DFT results

Calculations on NbO (Pm-3m) (at 3 GPa) with LDA yield a volume of 11.8 Å³/atom. As measured, NbO (Pm-3m) at ambient pressure has a volume of 12.44 Å³/atom (diffraction).
Calculations on AuAg₂Sn (P3m1, No. 156) with r2SCAN yield a density of 11.30 g/cm³, a mean distance to the nearest neighbour of 2.898 Å, a lattice constant a of 3.087 Å, a lattice constant c of 9.468 Å and a mean distance from the Sn site to its 12 nearest neighbours of 3.074 Å.
With r2SCAN, we obtain for Al₃NAs₂ (I-4m2, No. 119) a calculated band gap of 0.70 eV.
With r2SCAN, we obtain for Cs₂AgYCl₆ (Fm-3m, No. 225) (at the lattice parameters of Cs₂AgSbCl₆) a calculated smallest direct gap of 4.662 eV.
Calculations on TiHfCAs (P4/mmm, No. 123) with PBEsol yield an elastic constant C13 of 49.66 GPa, an elastic constant C33 of 461.4 GPa, an elastic constant C44 of 72.68 GPa, a Drude plasma energy (mean over directions) of 4.898 eV, a Drude plasma energy (in the basal plane) of 4.656 eV and a Drude plasma energy (along c) of 5.349 eV.
With PBEsol, we obtain for RbYS₂ (R-3m, No. 166) (+0.8% isotropic strain within the (0001) plane) a transverse speed of sound in a polycrystal of 2.762 km/s and an elastic Debye temperature of 305.0 K.
Calculations on cubic aluminum monophosphide (-1% isotropic strain within the (001) plane) with PBE+D3 yield a volume of 20.3 Å³/atom.
Calculations on ordered InP₀.₇₅Sb₀.₂₅ (I-42m, No. 121) with revTPSS (remark: doubtful: it includes the strain energy of another functional's geometry) yield a formation energy of -0.10 eV/atom.
With r2SCAN, we obtain for oldhamite (calcium monosulfide) (3 GPa) a calculated smallest direct gap of 3.576 eV. When CaS (NaCl type, Fm-3m) at ambient pressure is measured, the smallest direct gap is 5.34 eV (single crystal, 2 K, direct gap at X point).
Calculations on ScAlAs2 (P3m1) with LDA yield a volume of 24.7 Å³/atom.
With HSE06, we obtain for In2GaN3 (P-3m1) a calculated band gap of 1.59 eV.
With MACE-MPA-0 (machine-learned potential), we obtain for Be (beryllium) (P6₃/mmc, No. 194) (+1.5% isotropic strain within the (10-10) plane) a volume of 7.9 Å³/atom. Experiment gives unstrained Be (P63/mmc) a volume of 8.11 Å³/atom (diffraction).
With PBEsol, we obtain for ZnCdSe2 (Cm) a density of 5.528 g/cm³, a mean distance to the nearest neighbour of 2.493 Å, a lattice constant a of 15.30 Å, a lattice constant b of 4.128 Å, a lattice constant c of 7.200 Å and a β of the conventional cell of 117.5 °.
Calculations on rock-salt YN (Fm-3m) with PBEsol yield a longitudinal speed of sound in a polycrystal of 7.573 km/s, a transverse speed of sound in a polycrystal of 4.641 km/s and an elastic Debye temperature of 628.4 K.
Calculations on NaTaN₂ (R-3m, No. 166) (-2.4% isotropic strain within the (11-20) plane) with PBE yield a hole mass (harmonic mean over directions) of 0.348 m_e, an energy relative to the unstrained cell of 15.08 meV/atom and a mean in-plane stress, positive in tension of -8.475 GPa.
With PBEsol, we obtain for Ir₂CS (P6₃/mmc, No. 194) a lowest optical phonon at the zone centre (negative if imaginary) of -269.3 cm⁻¹.
With LDA, we obtain for ordered In₀.₅Al₀.₅N (R-3m, No. 166) a volume of 10.3 Å³/atom.
With PBE, we obtain for cubic diamond (carbon) (+1.6% isotropic strain within the (001) plane) a volume of 5.9 Å³/atom. As measured, unstrained C (Fd-3m) has a volume of 5.67 Å³/atom (diffraction).
Calculations on alpha-germanium(II) telluride (R3m, No. 160) with PW91 yield a volume of 27.9 Å³/atom. In experiments on GeTe (Fm-3m), the volume is 27.27 Å³/atom (diffraction).
With MS2, we obtain for ordered Mg₀.₅Cd₀.₅Se (P3m1, No. 156) (at the lattice parameters of MgZnSe₂) a hole mass (harmonic mean over directions) of 0.420 m_e.
Calculations on NaCl-type calcium monoselenide with AM05 yield a hole mass (harmonic mean over directions) of 0.384 m_e.
Calculations on 2H-elemental silicon with r2SCAN yield a lattice constant a of 3.829 Å, a lattice constant c of 6.336 Å, a density of 2.318 g/cm³, a mean distance to the nearest neighbour of 2.351 Å and a shortest distance from Si to another atom of 2.351 Å. As measured, it has a = 3.8, c = 6.28 Å (Si(IV), hexagonal hP4, 293 K, metastable phase). As measured, Si (Fd-3m) has a density of 2.34 g/cm³ (approximate).
Calculations on Ti2HfC3 (I4/mmm) (on the lattice of Ti2VC3) with r2SCAN yield a density of states within about 0.2 eV of the Fermi level of 0.108 states/eV per atom.
Calculations on Zr₂Ni (I4/mcm, No. 140) with PBE yield a volume of 18.5 Å³/atom. In experiments on it, the volume is 18.32 Å³/atom (diffraction).